DFT results

According to vdW-DF-cx, B20 MnSi (P213) (-1% biaxial strain in the (001) plane) has a net moment of 0.47 μB per atom. In experiments on unstrained MnSi (cubic B20, P213), the saturation moment per atom is 0.2 μB (single crystal, SQUID magnetometry).
According to TASK, spinel CdCr2O4 (Fd-3m) (spins ferromagnetic) has a net moment of 0.86 μB per atom.
According to PBEsol, CuNi4Co2Fe (Pmm2) has a net moment of 1.00 μB per atom.
According to PBE+U, Cr8K2RbO17 (Cm) has a net moment of 0.61 μB per atom.